{"formula": "rhombohedral InSbTe2", "sg": "#160", "xc": "r²SCAN+rVV10", "elongation of the Wulff shape": 1, "flatness of the Wulff construction": 1.249, "dominant facet family's share of the equilibrium crystal shape (ECS) area [%]": 30, "average surface energy of the equilibrium crystal shape [J m-2]": 0.33, "formation energy ΔE_f for a 5 nm crystallite [eV/atom]": -0.070, "sphericity of the equilibrium crystal shape": 0.95}
{"formula": "zinc-blende aluminum phosphide", "sg": "#216", "xc": "QSGW with the vertex", "QP energy gap at the vertex-corrected QSGW level [eV]": 2.69, "smallest direct gap in vertex-corrected quasiparticle self-consistent GW [eV]": 4.40, "experiment": "band gap 2.45 eV (300 K, indirect absorption edge), smallest direct gap 3.62 eV (zincblende, 300 K, excitonic gap, photoluminescence)"}
{"formula": "tetragonal dysprosium chromate", "sg": "#141", "xc": "r²SCAN+U", "remark": "4f moments left out", "max. atomic moment [μB]": 0.80, "magnetisation μ_0M [T]": 0.15, "energetic preference for ferromagnetism over the lowest-lying alternative ordering [meV per magnetic atom]": 5, "experiment": "DyCrO4 (scheelite, I41/a): ordered moment 9.67 μB (for Dy, 1.2 K, neutron powder diffraction)"}
{"formula": "orthorhombic AgGePS", "sg": "#29", "xc": "DFT-r2SCAN", "modulus of rigidity [GPa]": 25, "elastic modulus [GPa]": 66}
{"formula": "tetragonal Au2TlBi2 (201) surface", "sg": "#129", "xc": "r²SCAN+rVV10", "remark": "perhaps lowered by a distortion", "surface energy σ [J m-2]": 0.45}
{"formula": "orthorhombic Ba3Pt4Bi4 (110) surface", "sg": "#71", "xc": "DFT-r2SCAN", "surface energy σ [J m-2]": 0.55}
{"formula": "2H-tungsten disulfide", "xc": "r²SCAN+rVV10", "barrier height for layer gliding [meV/Å^2]": 2.65, "barrier height for layer gliding (at the higher-barrier gap where there are two) [meV/Å^2]": 2.65}
{"formula": "rhombohedral ordered MgTe0.5Se0.5", "sg": "#160", "case": "Bi replacing Te", "xc": "r²SCAN+rVV10, against HSE06's band edges", "donor ionization energy ΔE_D from the conduction band edge [eV]": 2.00, "acceptor CTL w.r.t. VBM [eV]": 1.52, "depth of the deepest CTL from the closest band edge [eV]": 1.11, "defect luminescence band maximum [eV]": 1.09, "classical capture barrier height in the configuration coordinate diagram [eV]": 0.69}
{"formula": "orthorhombic HfTa5Mo6", "sg": "#71", "xc": "DFT-r2SCAN", "magnetic moment [μ_B/atom]": 0.00}
{"formula": "La2SnO5", "sg": "Pnma", "xc": "evGW0 from r²SCAN", "minimum direct band gap (evGW0) [eV]": 5.06}
{"formula": "cubic zirconium nitride (100) surface", "xc": "PET-MAD, on structures that it relaxed and DFT didn't", "remark": "on (100), with the saddle 0.28 eV below the gas", "dissociative adsorption barrier of gas-phase H2O (MLIP, on MLIP-relaxed structures) [eV]": 0.00}
{"formula": "CrOBr", "sg": "Pmmn", "xc": "r²SCAN+U+rVV10", "bulk elastic modulus [GPa]": 49}
{"formula": "monoclinic C2H4O2N2", "sg": "#14", "xc": "r²SCAN+rVV10", "modulus of rigidity [GPa]": 7, "elastic modulus [GPa]": 20}
{"formula": "cubic Zn2Mn3O8", "sg": "#212", "xc": "DFT-r2SCAN", "crystal density [g/cc]": 5.16, "energy relative to competing phases [meV atom⁻¹]": 14, "E_coh [eV/atom]": 4.64, "experiment": "Zn2Mn3O8 (ordered spinel): density 5.06 g/cm³ (X-ray density)"}
{"formula": "triclinic Zn6VO4(PO4)3", "sg": "#1", "xc": "DFT-r2SCAN", "volume [A^3/atom]": 12.9}
{"formula": "trigonal In2CrTe4", "sg": "#164", "xc": "optB86b-vdW", "enthalpy of formation [eV/atom]": -0.19}
{"formula": "tetragonal BaAgSF", "sg": "#129", "xc": "DFT-HSE06", "calculated E_g^dir [eV]": 2.59}
{"formula": "rhombohedral Ca3MoO6", "sg": "#148", "xc": "DFT-HSE06", "enthalpy of formation [eV/atom]": -2.73}
{"formula": "triclinic Sr4Hf3GeO12", "sg": "#2", "xc": "an optimally tuned hybrid with spin-orbit coupling", "calculated bandgap [eV]": 6.63}
{"formula": "monoclinic Hg2InBi5", "sg": "#8", "xc": "r²SCAN+rVV10", "volume [A^3/atom]": 30.1}
{"formula": "hexagonal calcium zinc oxysulfide", "sg": "#186", "case": "Tl replacing Ca", "xc": "the study of a defect (r²SCAN, against HSE06's band edges, with one trapped carrier's self-interaction removed)", "E_f(defect) at E_F = (E_V + E_C)/2 for the most favorable chemical potentials [eV]": 1.28}
{"formula": "monoclinic XeTe2O2F10", "sg": "#14", "xc": "r²SCAN+rVV10", "volume [A^3/atom]": 15.6}
{"formula": "hexagonal Sc4TlAl", "sg": "#187", "xc": "DFT-PBEsol", "remark": "the magnetic order is undecided", "magnetic moment [μ_B/atom]": 0.14}
{"formula": "monoclinic V16Se15I", "sg": "#8", "xc": "DFT-r2SCAN", "bulk elastic modulus [GPa]": 81}